TaOs$_2$ [I4$_1$/amd, #141] was studied in DFT (PBEsol), where its magnetic moment equals 0.00 μB/atom. Ta$_2$Nb$_5$Ir [I4/mmm, #139] was studied in r2SCAN meta-GGA, where its density equals 12.18 g/cm³, its energy above competing phases equals 21 meV/atom, its cohesive energy equals 7.14 eV/atom and its states at Fermi level equals 0.64 per eV per atom. YZr$_{15}$N$_{16}$ [Im$\bar{3}$m, #229] (without spin polarization) was studied in r2SCAN meta-GGA, where its volume equals 12.2 Å³/atom. Ca$_3$Al$_2$P$_4$ [C2/c, #15] was studied in DD-r2SCANH, where its calculated band gap equals 2.18 eV. Within r2SCAN+rVV10, Mg$_4$Se$_3$S [Pmm2, #25] is found to have a shear modulus of 18 GPa and a Young's modulus of 49 GPa. the (1 0 0) Sc$_3$TaRu$_4$ surface [I4/mmm, #139] was studied in r2SCAN meta-GGA, where its surface energy equals 2.36 J/m2. L10 MnIr was studied in r2SCAN meta-GGA, where its bulk modulus equals 225 GPa. Within r2SCAN meta-GGA, FePt$_{15}$Se$_{16}$ [Fmm2, #42] is found to have a bulk modulus of 104 GPa. HeHf$_{36}$ [P$\bar{6}$m2, #187] (without spin polarization) was studied in r2SCAN meta-GGA, where its volume equals 21.9 Å³/atom. CuAl$_2$AsSe$_2$ [I$\bar{4}$m2, #119] was studied in HSE06+D3, where its magnetic moment equals 0.00 μB/atom. Ni at the Ga position (NiGa) in CuGaTeSe [I2$_1$2$_1$2$_1$, #24] was studied in r2SCAN+rVV10, against HSE06's band edges, where its defect's acceptor level, above the valence-band top equals 0.16 eV and its defect's deepest level, from the nearer band edge equals 0.16 eV. the (1 1 0) Ti$_4$TaIr$_3$ surface [Im$\bar{3}$m, #229] (slab: large) was studied in RPBE, where its adsorption energy of H by RPBE equals -0.978 eV. Within r2SCAN meta-GGA, the (1 0 0) Pd$_2$ZrSn surface [Fm$\bar{3}$m, #225] is found to have a surface energy of 1.60 J/m2. Within r2SCAN meta-GGA, PbNb$_{15}$N$_{20}$ [Cm, #8] is found to have a formation energy of -1.03 eV/atom. U$_2$O$_5$ [C2/c, #15] was studied in r2SCAN meta-GGA, where its volume equals 16.0 Å³/atom. Experiment gives U2O5 (Pnma) a volume of 16.04 Å³/atom (diffraction). YRhCd$_2$ [Cmcm, #63] was studied in r2SCAN meta-GGA, where its formation energy equals -0.50 eV/atom. CaScSb [I4/mmm, #139] was studied in r2SCAN+rVV10, where its density equals 4.19 g/cm³, its energy above competing phases equals -3 meV/atom, its cohesive energy equals 4.08 eV/atom and its states at Fermi level equals 0.49 per eV per atom. An Al interstitial (Al$_\text{i}$) in Fe$_5$Ga [Cmmm, #65] was studied in r2SCAN meta-GGA (remark: with one Fe atom pushed out of its site), where its voltage for one added Al atom equals -1.13 V and its volume that one added Al atom takes up equals 23.1 Å³. Within r2SCAN meta-GGA, the (1 1 0) L21 Co$_2$FeGe surface is found to have a work function of 4.74 eV. Rb$_3$Cu$_8$Se$_6$ [C2/m, #12] was studied in r2SCAN+rVV10, where its volume equals 20.7 Å³/atom. Experimentally, Rb3Cu8Se6 (C2/m) has a volume of 21.53 Å³/atom (diffraction). Within r2SCAN meta-GGA, Sc2N [P-3m1] is found to have a density of 3.57 g/cm³, an energy above competing phases of 50 meV/atom, a cohesive energy of 5.70 eV/atom and a states at Fermi level of 0.44 per eV per atom. Within a learned potential, on slabs that it relaxed and DFT didn't, Ti$_3$BiTe [P4/nmm, #129] is found to have a mean surface energy of the equilibrium shape, from slabs that a learned potential relaxed and DFT didn't of 0.40 J/m², a share of the equilibrium shape on its main form of face, from slabs that a learned potential relaxed and DFT didn't of 71 %, a flatness of the equilibrium shape, from slabs that a learned potential relaxed and DFT didn't of 4.769, an elongation of the equilibrium shape, from slabs that a learned potential relaxed and DFT didn't of 1 and a sphericity of the equilibrium shape, from slabs that a learned potential relaxed and DFT didn't of 0.61. the (10$\bar{1}$3) ScZr$_2$N$_3$ surface [P$\bar{3}$m1, #164] was studied in r2SCAN meta-GGA, where its work function equals 2.28 eV. the (0001) Sc$_2$C surface [P$\bar{3}$m1, #164] was studied in r2SCAN+rVV10, where its surface energy equals 1.10 J/m2. HgTi$_8$Sn$_7$F$_{48}$ [Fm$\bar{3}$m, #225] was studied in PBE0, where its formation energy equals -3.08 eV/atom. Within r2SCAN meta-GGA, HfTi7N8 [Fm-3m] is found to have a density of 6.64 g/cm³, an energy above competing phases of 19 meV/atom, a cohesive energy of 6.76 eV/atom and a states at Fermi level of 0.43 per eV per atom. Within r2SCAN meta-GGA, interstitial F in scheelite-type YVO4 [I41/a] (remark: with the framework broken) is found to have a binding energy of one added F atom of -0.40 eV. Within r2SCAN+rVV10, BeCdSn$_2$As$_4$ [I$\bar{4}$2m, #121] is found to have a volume of 24.7 Å³/atom. Ca2LaIr [Pnma] was studied in r2SCAN+rVV10, where its bulk modulus equals 35 GPa. ScZr$_2$Sb [P4$_2$/mmc, #131] was studied in r2SCAN meta-GGA, where its volume equals 22.2 Å³/atom. Ca$_7$SbSi$_8$Te$_8$O$_{48}$ [P1, #1] was studied in r2SCANh, where its calculated band gap equals 1.53 eV. Within r2SCAN meta-GGA, Nb5In2 [I4/mmm] is found to have a density of 8.47 g/cm³, an energy above competing phases of 125 meV/atom, a cohesive energy of 5.24 eV/atom and a states at Fermi level of 0.89 per eV per atom.